Calculated properties

hexagonal-diamond germanium [P63/mmc], -1.2% (11-20) biaxial strain
functional: PBEsol
cell volume per atom: 22.6 Å³/atom
expt.: unstrained Ge (Fd-3m): volume 22.63 Å³/atom (298 K, diffraction)

MgPbSn4Se6 [P2/m]
functional: PBEsol
remark: without LO-TO splitting
top zone-centre optical mode: 193 cm^-1

Ge4SSe2Te [P2/m]
functional: r²SCAN
formation energy from the elements: -0.07 eV atom⁻¹

In4AlAs3Sb2 [R3m], +0.75% (0001) biaxial strain
functional: TM
electronic DOS in a window of about ±0.2 eV centered on the Fermi energy: 0.037 states/eV per atom

KInO2 [P63/mmc]
functional: HSE06
me*: 0.32 m_e

Janus SnSSe [P3m1], uniaxial ε_[11-20] = +3%, ε⊥ = 0
functional: rev-vdW-DF2
elastic strain energy: 6.973 meV/atom
uniaxial tensile stress (negative in compression): 2.896 GPa

Ta3NbC2N2 [Pmm2]
functional: LDA
remark: doubtful: it includes the strain energy of another functional's geometry
formation energy from the elements: -1.04 eV atom⁻¹

Hf4ZrS6Se4 [P3m1]
functional: HSE06+D3(BJ)
remark: doubtful: it includes the strain energy of another functional's geometry
formation energy from the elements: -1.73 eV atom⁻¹

Ti2MoB6 [P6/mmm]
functional: PBEsol
elastic stiffness coefficient c33: 472.1 GPa
elastic stiffness coefficient c44: 250.5 GPa
VRH Poisson's ratio: 0.169
polycrystalline P-wave velocity: 10.44 km s⁻¹
polycrystalline shear wave velocity: 6.589 km s⁻¹
θD^el: 1062 K

BaSrBiVO6 [R3]
functional: LC-ωPBE
softest optical mode frequency at q = 0 (negative if unstable): 97.94 cm^-1

ordered Ba0.875Sr0.125Si2 [Pm]
functional: r²SCAN
mean bond length at the Ba site for 9-fold coordination: 3.486 Å
mean bond length at the Sr site for 9-fold coordination: 3.438 Å

Au2AgSn2 [P-3m1]
functional: PBEsol
electronic DOS in a window of about ±0.2 eV centered on the Fermi energy: 0.340 states/eV per atom
Drude ħω_p (rms average over x, y and z): 6.598 eV
unscreened plasma energy in the basal plane: 6.131 eV
ħω_p,c: 7.445 eV
direction-averaged ρλ: 12.34 10⁻¹⁶ Ω m²
ρλ figure of merit for basal-plane transport: 13.52 10⁻¹⁶ Ω m²